Simulation summary

When the ligand transfer O* + CCl4 → O-CCl3* + Cl*, which hands Cl to a top Zn atom (originally bonded to 3 O) on wurtzite-type ZnO(10-10), clean surface (lateral cell area of 1.34 nm²) is calculated with r2SCAN+rVV10, the Cl-Zn separation at the saddle point (bond formed in the reaction) is 2.36 Å, the C-O separation at the saddle point (bond formed in the reaction) is 3.37 Å, the r(C-Cl) at the TS, bond broken is 2.72 Å and the minimum possible magnitude of the TS imaginary frequency is 113 cm-1.

When GaP (F-43m) is measured, the defect level above the valence band is 0.41 eV (for Co, acceptor, Ga site) and the defect level below the conduction band is 0.33 eV (for Co, acceptor, one of two levels). When Co on Ga's site in zinc-blende GaP (F-43m) is calculated with hybrid DFT (HSE06) (remark: may be too deep; less sure for a partly filled d or f shell; this method missed its lab check), the (0/-1) acceptor level above the valence band is 0.25 eV and the (0/-1) acceptor level below the conduction band is 2.01 eV.

We ran B3LYP-D4/C-PCM with no outer waters on the uncharged aqueous species [MoF3(H2O)3] (octahedral structure, 2S + 1 = 4) and found that its r(O–H) for the most positive H is 0.972 Å, its ZPVE is 207.0 kJ mol⁻¹ and its CN of Mo is 6.

We ran ωB97X-D3(BJ) on gaseous Mo(CO)5(PF3) (name: pentacarbonyl(trifluorophosphine)molybdenum) and found that its charge on the Mo atom from Hirshfeld population analysis (HPA) is 0.13 e, its Hirshfeld charge per carbonyl ligand is -0.03 e and its Hirshfeld charge on the PF3 ligand is 0.00 e.

We ran B2GP-PLYP-D3(BJ)//ωB97X-D3(BJ) on the gas-phase dissociation Al(tBu)3 → Al(tBu)2 + tBu (remark: not checked against measurements) and found that its bond dissociation energy at 0 K is 2.79 eV.

We ran r2SCAN+rVV10 on a superlattice of alternating rutile TiO2 and SiO2 layers in the (100) orientation (periodic 7/1 stack of cation planes, vanishing stress tensor, sp. gr. P2/m) (remark: not checked against measurements) and found that its effective number of neighbours coordinating silicon is 5.8, its maximum Si displacement from the ideal position is 0.00 Å and its maximum O displacement from the ideal position is 0.21 Å.

When SO2 adsorbate on the clean (111) surface of rhodium (non-dissociative adsorption, θ = 1.01 nm⁻²) is calculated with rev-vdW-DF2, the shortest adsorbate–surface S–Rh distance is 2.25 Å.

When gaseous ScCp2⁻ (triplet, anion of: bis(cyclopentadienyl)scandium) is calculated with ωB97M-V//ωB97X-D3(BJ) (remark: the singlet is spin-contaminated, so the true gap is probably about twice this; a ground state's spin is unsure; more diffuse functions might bind the anion more; the ion is at best metastable), the E(singlet) − E(triplet) is 0.03 eV.

We ran BEEF-vdW on rev-vdW-DF2 geometries on an ordered monolayer of the carboxylic acid C13H23F3O2 (R-COOH → RCOO* + ½ H2, R = 12,12,12-trifluorododecyl) on bare Cu(111) substrate (remark: this kind of calculation missed its lab check) and found that its most stable coverage by energy per molecule (among 3.04, 3.64 and 4.55) is 3.64 molecules/nm².

When the gas-phase ion-pair formation e⁻ + ReMe4 → ReMe3⁺ + CH3⁻ + e⁻ is calculated with CCSD(T)//ωB97X-D3(BJ) (remark: not checked against measurements), the 0 K thermochemical limit for the reaction is 9.14 eV.

We ran transition-state theory on ωB97M(2)//PBE0-D3(BJ) on the gas-phase reaction Mo(OtBu)6 + H2O → Mo(OH)(OtBu)5 + tBuOH (remark: not checked against measurements; the barrier from the reactants' complex may be much higher) and found that its log10 of the effective first-order rate constant in s⁻¹ for 100 Pa of coreactant at 200 °C is -16.1, its log10 of the effective first-order rate constant in s⁻¹ for 100 Pa of coreactant at 300 °C is -13.1 and its log10 of the effective first-order rate constant in s⁻¹ for 100 Pa of coreactant at 400 °C is -10.9.

We ran hybrid DFT (HSE06) on Pd_Si in β-Si3N4 (P63/m, #176) (spin magnetic moments of 1 and 0 μB in charge states -3 and -4, respectively) (remark: an unsure charge correction) and found that its (-3/-4) transition level above the valence band is 4.55 eV and its (-3/-4) transition level below the conduction band is 1.22 eV.

We ran r2SCAN + T-matrix and Boltzmann transport on Sc_Si in 4H-SiC (4H polytype, quasicubic silicon site, -1 charge state, defect density 1 × 10²⁰ cm⁻³, without phonon-electron scattering) (remark: this method missed its lab check on dopants that give free carriers; the defect's scattering is probably a little low) and found that its in-plane (⊥ c) lattice thermal conductivity at 300 K is 225 W m-1 K-1 and its κph(300 K) along c is 190 W m-1 K-1.

When Ir3Li (Imm2) is measured, a = 2.673, b = 8.695, c = 4.67 Å (diffraction, on the paper's own axes). When Ir3Li (Imm2, #44) (a < c < b) is calculated with DFT (r2SCAN), the lattice parameter a is 2.676 Å, the b lattice parameter is 8.704 Å and the unit-cell parameter c is 4.671 Å.

We ran B2GP-PLYP-D3(BJ)//ωB97X-D3(BJ) on electron-impact cracking of TiCl3(NCO) gas to TiCl2(NCO)⁺ + Cl + 2e⁻ (remark: not checked against measurements) and found that its 0 K thermochemical limit for the reaction is 12.54 eV.

We ran DFT (PBEsol) on atomic hydrogen adsorbed on the (0001) surface of Ru (P63/mmc, #194) (unreconstructed, with the B step (close-packed, with a triangular microfacet), on the vicinal (01-19) surface with terraces 10.5 Å wide on average, between A and B steps in turn, one H per 8.1 Å of step, with H in the terrace's middle, bonded to 1 Ru of the terrace) (remark: not checked against measurements; on a coarse k-mesh; may be a saddle) and found that its relative energy ΔE with respect to the preferred site in the middle of the terrace is 0.49 eV.

We ran r2SCAN+rVV10 on an isolated slab with 5 metal-atom layers built from bulk ferroelectric Pca21 HfO2 in the (111) orientation (polar along c, each face carrying 3 H2O per 45 Å² cell, with 1 H⁺ fewer on the positive face and 1 more on the negative face) (remark: not checked against measurements) and found that its average bond length in cation layer 1 from the positive polar surface is 2.130 Å, its average bond length in cation layer 2 from the positive polar surface is 2.128 Å, its average bond length in cation layer 3 from the positive polar surface is 2.131 Å, its average bond length in cation layer 4 from the positive polar surface is 2.129 Å and its average bond length in cation layer 5 from the positive polar surface is 2.130 Å.

We ran DFT (r2SCAN) on an O atom (bonded to 1 In, 1 Ga and 2 Zn; 2.01 Å from the defect) at interstitial H (charge +1; as a hydroxyl; nearest metals Zn at 2.4 Å, Zn at 2.5 Å, In at 2.6 Å, Ga at 2.6 Å and In at 2.7 Å) in a-InGaZnO (In:Ga:Zn = 1:3:2) (remark: not checked against measurements; a learned potential made the glass; without the cell's charged background, about 0.2 eV higher per unit of positive charge; with the core hole its sign may differ) and found that its initial-state O 1s core-level binding energy shift relative to the O average in the defect-free film is -0.43 eV and its change in the atom's initial-state O 1s binding energy on introducing the defect is 0.00 eV.

When an O atom (bonded to 2 In and 1 Ga at 1.82 to 2.13 Å) in a-InGaZnO (In:Ga:Zn = 3:1:1) (undefected host, quenched structure no. 4) is calculated with DFT (r2SCAN) (remark: such values missed their lab check; a learned potential made the glass), the NQCC C_Q for ¹⁷O is 5.16 MHz and the quadrupole asymmetry parameter η is 0.31.

We ran DLPNO-CCSD(T)/CBS//B3LYP-D4 plus ωB97M-V/SMD solvation on water-induced Si-C bond scission in the Si(CH2SiH3)(OH)2-CH2SiH3 cluster model of SiC or SiCO in aqueous solution (direct pathway with no adduct intermediate, in pure water, 3 extra water molecules treated explicitly) (remark: this method missed its lab check; the change with temperature is unreliable) and found that its decadic logarithm of the Eyring–Polanyi rate per bond in s⁻¹ at 80 °C in neat water is -18.1 and its decadic logarithm of the Eyring–Polanyi rate per bond in s⁻¹ at 160 °C in neat water is -14.1.

We ran ωB97M-V/SMD//B3LYP-D4 on the aqueous oxidation of the Si-H bond of Si(OH)-H on an edge of a ten-atom cage cut from silicon and capped with H, as on a (100) face (a cluster model of silicon) by peracetic acid (stepwise oxidative pathway, 1 M etchant, 3 added explicit waters) (remark: this method missed its lab check) and found that its contribution of the gas-phase electronic energy to Δ‡G at T = 25 °C is 43.6 kJ mol⁻¹, its continuum solvation component of the Gibbs free energy barrier at 25 °C is -7.2 kJ mol⁻¹, its ZPE part of the Gibbs barrier (25 °C) is 1.3 kJ mol⁻¹, its finite-temperature enthalpy correction to the Gibbs free energy barrier (without ZPVE) at 25 °C is 0.1 kJ mol⁻¹ and its ΔG‡ − ΔH‡ at 25 °C (entropic term, −TΔS‡) is 58.4 kJ mol⁻¹.

When Na on Cd's site in wurtzite CdS (P63mc) is calculated with r2SCAN+rVV10, the Bader charge of the Na atom in charge state +1 is 0.84 e and the Bader charge of the Na atom in charge state -1 is 0.84 e.

We ran DFT (PBEsol) on Al self-diffusion in bulk Al (remark: the same calculation in r2SCAN missed its lab check) and found that its activation energy for diffusion (including any defect formation energy) is 1.39 eV.

When an O atom (bonded to 3 In and 1 Zn; 3.13 Å from the defect) (the lower in coupling of 2 such) at an O vacancy (charge 0; the missing O was bonded to 2 In and 3 Zn; nearest metals Zn at 1.7 Å, In at 2.0 Å, Zn at 2.2 Å, Zn at 2.6 Å and In at 2.6 Å) in amorphous In-Zn-O with In:Zn = 1:1 is calculated with LAK on r2SCAN geometries (remark: such values missed their lab check; a learned potential made the glass), the NQCC C_Q for ¹⁷O is -1.81 MHz.

We ran r2SCAN+rVV10 on initially bare α-quartz SiO2(0001), closed by siloxane bridges, after adsorbing 4.9 HF per nm² (1.44 nm² cell) (remark: a rebuilt layer, which a real surface needn't reach) and found that its E_VBM − E_vac for the upper half of the slab is -8.63 eV and its vacuum-referenced CBM projected on the upper half of the slab is -2.18 eV.

We ran RPBE on rescaled PBEsol geometries on the step along [3-31] on the (110) surface of MoSi2 (C11b structure, unreconstructed, one layer high, from the vicinal (2 1 -3) surface with terraces 3.4 Å wide) (remark: such dipoles came out smaller than the few measured ones) and found that its step-edge dipole p_step per unit cell along the step (positive if the work function drops) is -0.017 D.

We ran PBEsol on r2SCAN+rVV10 geometries on an isolated slab with 8 metal-atom layers built from bulk ferroelectric Pca21 ZrO2 in the (110) orientation (polar axis [001], H2O-covered surfaces (4 H2O/37 Å² each)) (remark: the same calculation in r2SCAN+rVV10 missed its lab check) and found that its surface energy (mean of both faces, relative to the crystal and free H2O at 0 K) is -0.7 J/m² and its integral adsorption energy per H2O, starting from the uncovered film (negative for exothermic uptake) is -1.298 eV.

We ran r2SCAN+rVV10 on tetragonal (P42/nmc) Hf0.5Zr0.5O2 with Al on 3.12% of the cation sites, Ga on 3.12% of the cation sites and compensating vacancies on 1.56% of the O sites (stress-free, one quasi-random Hf15Zr15AlGaO63 cell) (remark: the tetragonal cell is distorted, and is tetragonal only on average; the atoms moved further after the cell was relaxed, which leaves some stress) and found that its effective number of nearest neighbors of Ga is 4.0, its mean bond length at Ga sites is 1.896 Å, its effective number of nearest neighbors of O is 3.1 and its mean bond length at O sites is 2.111 Å.

We ran RPBE//rev-vdW-DF2 on the surface reaction WO(C2H5)Cl3_ads → WOCl3_ads + C2H5_ads over W(110) (remark: this method puts whole depositions too far uphill) and found that its reaction energy E_rxn, non-interacting separate adsorbates is -1.28 eV.

When gaseous Li(OH) (name: hydroxolithium) is calculated with B2GP-PLYP-D3(BJ)//ωB97X-D3(BJ) (remark: not checked against measurements), the VIE is 9.21 eV, the adiabatic ionization energy is 8.77 eV and the vertical EA is 0.17 eV.

When gaseous Y(OH)3 (name: trihydroxoyttrium) is calculated with r2SCAN-D4//ωB97X-D3(BJ) (remark: not checked against measurements), the VIE is 9.50 eV and the adiabatic ionization energy is 9.26 eV.

When a gain peak (mostly the Ge-H stretch of GeH bonded to Si) in the infrared difference spectrum (after less before, reacting groups only, field normal to the surface, 20 cm-1 line width) of the step GeH3* → GeH* + H2(g) (at two bonded surface atoms (Si-GeH3 and Si-H)) on otherwise H-passivated (110) surface of Si (lateral cell size 1.3 nm²) is calculated with r2SCAN+rVV10 (remark: the product may have lower forms), the harmonic vibrational wavenumber ν̃ is 1950 cm-1.